First-principles data

crystal & symmetry & system & theory & result & experiment \\
\hline
Fe$_2$RhO$_3$(BO$_3$) & Pm, no. 6 & - & r2SCAN+U & formation enthalpy -1.73 eV per atom & - \\
W$_3$Ge & P4/nmm, no. 129 & - & r2SCAN & formation enthalpy 0.06 eV per atom & - \\
CaRhH$_3$ & Pm$\bar{3}$m, no. 221 & - & r2SCAN & volume 9.6 Å³/atom & - \\
In$_3$N$_2$ & P3m1, no. 156 & - & r2SCAN+rVV10 & formation enthalpy -0.07 eV per atom & - \\
PtTe$_2$ & R$\bar{3}$m, no. 166 & - & r2SCAN+rVV10 & formation enthalpy -0.40 eV per atom & PtTe2 (P-3m1): formation enthalpy -0.28 eV/atom (powder, 298.15 K, calorimetry) \\
ThIr$_4$Pt$_8$ & I4/mmm, no. 139 & - & r2SCAN & formation enthalpy -0.26 eV per atom & - \\
NaCaPd$_6$ & P4/mmm, no. 123 & - & r2SCAN & bulk modulus 110 GPa & - \\
Sb$_9$Te & R$\bar{3}$m, no. 166 & (0001) surface plane & r2SCAN+D4 & WF 4.25 eV & - \\
Ti$_3$Ga$_2$N$_2$ & R$\bar{3}$m, no. 166 & - & r2SCAN & total magnetic moment per atom 0.00 μB/atom & - \\
BaCd2ZnTe4 & I-42m & - & r2SCAN+rVV10 & calculated band-gap energy 0.00 eV & - \\
Mg3VS4 & P-3m1 & gap: HSE06, wavelength: 589, thickness: 500 & r2SCAN+rVV10 with independent particles and HSE06's gap, at long wavelengths & independent-particle refractive index in the long-wavelength limit 2.30; long-wavelength birefringence in the independent-particle approximation 0.018 & - \\
SrSiO$_2$(OH)$_2$ & P2$_1$2$_1$2$_1$, no. 19 & - & HSE06 & calculated minimum vertical gap between the valence and conduction bands 7.11 eV & - \\
Ca$_2$LaMoO$_5$N & Cmc2$_1$, no. 36 & - & HSE06 & calculated minimum vertical gap between the valence and conduction bands 4.48 eV; calculated fundamental gap including spin–orbit effects 4.37 eV & - \\
Cs$_2$LiAlCl$_6$ & Fm$\bar{3}$m, no. 225 & - & r2SCAN & crystal density 3.31 g/cm^3; E$_{hull}$ (compound itself excluded from the hull) 38 meV/atom; crystal binding energy relative to isolated atoms 3.52 eV per atom & - \\
Rb$_3$V$_5$O$_{14}$ & P31m, no. 157 & - & r2SCAN & rigidity modulus 22 GPa; elastic modulus (E) 56 GPa & - \\
Li$_5$SbTe & P4/mmm, no. 123 & - & r2SCAN+rVV10 & rigidity modulus 25 GPa; elastic modulus (E) 60 GPa & - \\